Calculated properties

Q: What does LAK give for K2SnWO6 (potassium tin tungsten oxide) (space group Fm-3m, no. 225)?
A: The E_f is -2.27 eV per atom.

Task: estimate the PBE+D3 result for ordered In0.5Al0.5N (space group P3m1, no. 156).
Answer: electron band mass 0.12 m_e

Experiment gives MgAg (Pm-3m) at ambient pressure a volume of 18.00 Å³/atom (diffraction).
Task: estimate the PBE+D3(BJ) result for beta′-MgAg (at 12 GPa).
Answer: volume 15.5 A^3/atom

Task: estimate the GFN1-xTB (tight binding) result for SnGe7Si4 (space group P3m1, no. 156).
Answer: frequency of the lowest Γ-point optical mode (negative values denote imaginary frequencies) 26.92 1/cm

Q: What does PET-MAD-S 1.6 (machine-learned potential) give for ordered Ga0.8Al0.2Bi (space group I-4, no. 82)?
A: The E_f is -0.02 eV per atom.

Measurements on Sn (I41/amd) at ambient pressure find a Young's modulus of 55 GPa (polycrystal, rolled). Measurements on Sn (cubic, Fd-3m) at ambient pressure find a C11 of 69 GPa (single crystal). Measurements on Sn (gray tin, Fd-3m) at ambient pressure find a C12 of 29.3 GPa (300 K) and a C44 of 36.2 GPa. Measurements on Sn (tetragonal, I41/amd) at ambient pressure find a shear modulus of 20.4 GPa (polycrystal).
Task: estimate the GFN1-xTB (tight binding) result for Sn (space group Fd-3m) (at 8 GPa).
Answer: G_VRH 16.07 GPa, Hill-averaged Young's modulus 45.55 GPa, elastic stiffness c11 102.8 GPa, elastic stiffness c12 85.95 GPa and elastic stiffness c44 24.71 GPa

Task: estimate the PBEsol result for MgPbAl4O8 (magnesium lead aluminum oxide) (space group F-43m, no. 216).
Answer: volumetric mass density 5.167 g/cm^3, mean nearest-neighbour distance 1.971 Å, cell parameter a 8.438 Å and average of the 4 shortest interatomic distances from the Pb site 2.185 Å

In experiments on unstrained VBO3 (R-3c), a = 4.573, c = 14.32 Å (diffraction).
Q: What does PBEsol give for calcite-type VBO3 (space group R-3c) (+2.4% biaxial strain in the (0001) plane)?
A: The cell parameter a is 4.708 Å, the cell parameter along the c axis is 14.02 Å, the volumetric mass density is 4.064 g/cm^3, the mean nearest-neighbour distance is 1.522 Å, the minimum first-shell distance around O is 1.394 Å and the distance from O to its farthest first-shell neighbor is 1.394 Å.